First-principles data

According to r²SCAN, HfCrC in P3m1 has a total magnetic moment per atom of 0.5 μB per atom. According to MACE-MPA-0 (machine-learned potential), ordered ZnSe<sub>0.5</sub>Te<sub>0.5</sub> in P2 has a bulk modulus B<sub>0</sub> of 58 GPa. At the PBE level, Lu2CoSn4 in Cmcm shows a largest on-site spin moment of 0.710 Bohr magnetons. According to PET-OMat-S (machine-learned potential), PdP2 in C2/c (+1% biaxial strain in the (001) plane) has a frequency of the lowest Γ-point optical mode (negative values denote imaginary frequencies) of 127.0 1/cm. At the PBE level, GeZrTi<sub>2</sub>O<sub>8</sub> in I-4m2 (at the lattice parameters of HfZrTi<sub>2</sub>O<sub>8</sub>) shows a hole effective mass (harmonic mean over directions) of 2.066 m₀. At the LDA level, WMoSe4 in P-6m2 (-2.25% uniaxial strain along [0001]) shows a strain energy E<sub>s</sub> of 2.236 meV atom⁻¹ and a uniaxial stress (+ tensile, − compressive) of -1.514 GPa. At the PBEsol level, BaCaNb<sub>2</sub>O<sub>6</sub> in P4/mmm shows a formation energy per atom of -2.9 eV per atom. At the PBEsol level, LiBiTeO<sub>6</sub> in Imma shows a hole effective mass (harmonic mean over directions) of 2.655 m₀. According to PBEsol, HgPbS<sub>2</sub> in P4/mmm has an electronic density of states near the Fermi level (within about 0.2 eV) of 0.227 states/eV per atom, an average Fermi velocity of 7.202 10⁵ m/s, a Hill-averaged shear modulus G<sub>H</sub> of 25.11 GPa, a polycrystalline Young's modulus (Hill) of 66.88 GPa, a C11 of 98.43 GPa and a C12 of 60.81 GPa. According to PBEsol, L12 Fe<sub>3</sub>Au (remark: without LO-TO splitting) has a top zone-centre optical mode of 270 1/cm. According to PET-MAD-S 1.6 (machine-learned potential), vacancy-ordered double perovskite Rb<sub>2</sub>TiCl<sub>6</sub> in Fm-3m has a volume of 28 Å³/atom. Experiment gives it a volume of 27.13 Å³/atom (diffraction). At the LDA level, Cd<sub>4</sub>S<sub>2</sub>SeTe in Pmmm (remark: doubtful) shows an electronic density of states near the Fermi level (within about 0.2 eV) of 0.192 states/eV per atom. At the PBE+D3 level, orthorhombic SiS<sub>2</sub> (-0.75% uniaxial strain parallel to [010]) shows a hole effective mass (harmonic mean over directions) of 1.574 m₀, a strain energy E<sub>s</sub> of 0.035 meV atom⁻¹ and a uniaxial stress (+ tensile, − compressive) of -0.060 GPa. At the PBEsol level, NbOSe in Cmmm shows an electronic density of states near the Fermi level (within about 0.2 eV) of 0.553 states/eV per atom. At the r²SCAN level, MgCd<sub>2</sub>ZnO<sub>4</sub> in Pmmm shows an electron effective mass m* of 0.20 m₀. According to LDA, ordered BeTe<sub>0.5</sub>S<sub>0.5</sub> in P-4m2 has a hole effective mass (harmonic mean over directions) of 0.329 m₀. At the r²SCAN level, SrZnTaO4 in I4mm shows a formation energy per atom of -2.5 eV per atom. At the r²SCAN level, low cristobalite (SiO<sub>2</sub>) shows a formation energy per atom of -3.1 eV per atom. When it is measured, the formation enthalpy is -216.9 kcal/mol (α-cristobalite, 298 K). According to mBJ, PbGe<sub>4</sub>Se<sub>3</sub>Te<sub>2</sub> in R3m has a hole effective mass (harmonic mean over directions) of 0.085 m₀. According to PBEsol, Sr<sub>2</sub>PbMnO<sub>6</sub> in P-3m1 (remark: not the ground state) has a bulk modulus B<sub>0</sub> of 63 GPa. According to r²SCAN, Ta<sub>2</sub>NbCN<sub>2</sub> in Pm (at the lattice parameters of Ta<sub>2</sub>VCN<sub>2</sub>) has an electronic density of states near the Fermi level (within about 0.2 eV) of 0.208 states/eV per atom. According to MACE-MPA-0 (machine-learned potential), Fe<sub>3</sub>PtNi<sub>4</sub> in R-3m has a C44 of 72.61 GPa. At the r²SCAN level, an ultrathin sheet of TaNb<sub>2</sub>Se<sub>6</sub> shows an electronic density of states near the Fermi level (within about 0.2 eV) of 0.579 states/eV per atom. According to rev-vdW-DF2, Ge<sub>2</sub>SbGaTe<sub>5</sub> in P3m1 (biaxial ε<sub>∥</sub> = -0.8%, (0001) plane) has an average of the two in-plane principal stresses (tension taken as positive) of -0.559 GPa. At the LDA level, A15 V<sub>3</sub>Ga in Pm-3n (+5.4% [001]/[110] shear strain) shows a total magnetic moment per atom of 0.0 μB per atom. At the LDA level, MnCo<sub>3</sub> in C2/m (remark: doubtful: the run may have ended in a false, metastable or unconverged electronic or spin state) shows an electronic density of states near the Fermi level (within about 0.2 eV) of 2.054 states/eV per atom, an average Fermi velocity of 2.175 10⁵ m/s and a largest on-site spin moment of 0.000 Bohr magnetons. As measured, Co0.75Mn0.25 (alloy, Fm-3m) has an ordered moment of 0.6 μB (for Co, average moment). According to LDA, PbSiGe<sub>2</sub> in P-4m2 has a volume of 24 Å³/atom. According to r²SCAN, YHfC4 in Pmmm has a calculated band-gap energy of 0.0 eV. At the revPBE level, ZnSiN<sub>2</sub> in R3m shows a calculated E<sub>g</sub>^dir of 0.606 eV. At the PBE level, diamond-cubic Ge (remark: without LO-TO splitting) shows a top zone-centre optical mode of 276 1/cm. When it is measured, the highest zone-centre phonon is 300.7 cm⁻¹ (diamond, single crystal, 298 K, Raman scattering). According to SevenNet-l3i5+D3(BJ) (machine-learned potential), In<sub>4</sub>TeSe<sub>2</sub>S in P3m1 has a Hill-averaged shear modulus G<sub>H</sub> of 10.88 GPa, a polycrystalline Young's modulus (Hill) of 29.03 GPa, a C11 of 55.57 GPa, a C12 of 28.40 GPa, a C13 of 16.29 GPa and a C33 of 38.46 GPa. At the PBE level, Fe3CoPt4 in C2/m (+1% uniaxial strain along [001], other dimensions held) shows a mean nearest-neighbour distance of 2.681 angstrom, a shortest Pt nearest-neighbour distance of 2.673 angstrom and a distance from Pt to its farthest first-shell neighbor of 2.731 angstrom.